Calculated properties

| crystal | symmetry | theory | result | observed |
|---|---|---|---|---|
| In5GaP6 | P3m1 | GFN1-xTB (tight binding) | C44 24.28 GPa; Poisson's ratio from the Hill-averaged bulk and shear moduli 0.326; empirical Vickers hardness estimate 4.094 GPa; polycrystalline P-wave velocity 4.858 km/s; shear sound speed (polycrystalline) 2.467 km/s; Θ_D (elastic) 278.7 K | - |
| rock-salt HfN | Fm-3m | AM05 | C44 125.5 GPa; Poisson's ratio from the Hill-averaged bulk and shear moduli 0.253; polycrystalline P-wave velocity 6.067 km/s; shear sound speed (polycrystalline) 3.489 km/s; Θ_D (elastic) 513.1 K | C44 150 GPa (295 K, neutron scattering), Poisson's ratio 0.28 (sound velocity), Debye temperature 421 K (calorimetric) |
| CuCo | P4/nmm, No. 129 | EAM (force field) | C44 85.72 GPa; Poisson's ratio from the Hill-averaged bulk and shear moduli 0.316; polycrystalline P-wave velocity 4.897 km/s; shear sound speed (polycrystalline) 2.541 km/s; Θ_D (elastic) 374.9 K | - |
| Ni3AuIn2 | P-3m1 | MACE-MPA-0 (machine-learned potential) | C44 31.65 GPa; Poisson's ratio from the Hill-averaged bulk and shear moduli 0.375; polycrystalline P-wave velocity 4.076 km/s; shear sound speed (polycrystalline) 1.821 km/s; Θ_D (elastic) 247.8 K | - |
| TaHfSr2O6 | P4/mmm, No. 123 | MACE-MPA-0 (machine-learned potential) | C44 60.07 GPa | - |
| Sn2RbCsCl6 | P4/mmm, No. 123 | PET-OMAD-S+D3(BJ) (machine-learned potential) | C44 4.55 GPa | - |
| Hg3Zr | Pm-3m, No. 221 | PBE | C44 41.46 GPa; Poisson's ratio from the Hill-averaged bulk and shear moduli 0.359; polycrystalline P-wave velocity 3.016 km/s; shear sound speed (polycrystalline) 1.415 km/s; Θ_D (elastic) 169.0 K | - |
| ZnHgS2 | P3m1, No. 156 | PET-OMAD-S (machine-learned potential) | C44 20.42 GPa; Poisson's ratio from the Hill-averaged bulk and shear moduli 0.347; polycrystalline P-wave velocity 3.902 km/s; shear sound speed (polycrystalline) 1.889 km/s; Θ_D (elastic) 225.3 K | - |